Simulation summary

We ran PET-OMat-S+D3(BJ) (machine-learned potential) on orthorhombic CsH₂As in Amm2 and found that its volume is 23.0 Å^3/atom. When rhombohedral CsScSeTe in R3m is calculated with DFT-PBEsol, the volume is 31.1 Å^3/atom. When tetragonal beryllium mercury selenide (BeHg₄Se₅) in I-4 is calculated with DFT-r2SCAN, the volume is 26.4 Å^3/atom. We ran PET-MAD-S 1.6 (machine-learned potential) on tetragonal francium rubidium selenide (FrRb₃Se₂) in P-4m2 and found that its volume is 45.5 Å^3/atom. We ran DFT-PBEsol on AgInSn in Pmc21 and found that its volume is 22.6 Å^3/atom. When tetragonal Ba₂Zn₂As₂O in I4/mmm is calculated with DFT-PBEsol, the volume is 22.6 Å^3/atom. When trigonal Hf₂ZrS₄Te₂ in P3m1 is calculated with HSE06+D3(BJ), the volume is 23.5 Å^3/atom. When orthorhombic Ta₅W intermetallic in Cmmm is calculated with PET-OMat-S (machine-learned potential), the volume is 17.9 Å^3/atom. As measured, unstrained Si3N4 (P63/m) has a volume of 10.40 Å³/atom (295 K, diffraction). When gamma-Si₃N₄ in Fd-3m ((111) plane strained biaxially by +2%) is calculated with MACE-MPA-0 (machine-learned potential), the volume is 8.8 Å^3/atom. We ran AM05 on tetragonal RhAg₂Ga intermetallic in P4/mmm and found that its volume is 15.1 Å^3/atom. When rhombohedral scandium indium aluminum nitride (Sc₂In₂AlN₅) in R-3m is calculated with DFT-r2SCAN, the volume is 11.3 Å^3/atom. When La2Cr2O3Te2 in I4/mmm is calculated with DFT-PBEsol (remark: not the ground state), the volume is 18.2 Å^3/atom. When YN (Fm-3m) is measured, the volume is 14.50 Å³/atom (diffraction). When B1 YN is calculated with PET-OMat-S (machine-learned potential), the volume is 14.7 Å^3/atom. When rhombohedral Hf₂V₃Pt intermetallic in R-3m (-1.5% axial strain in the [0001] direction) is calculated with OFR2, the volume is 15.9 Å^3/atom. When cubic barium calcium gold arsenide (BaCaAuAs) in F-43m is calculated with TM, the volume is 27.1 Å^3/atom. We ran r2SCAN+D3(BJ)-ATM on tetragonal AlB₄N₅ in I-4m2 (under 5 GPa pressure) and found that its volume is 6.6 Å^3/atom.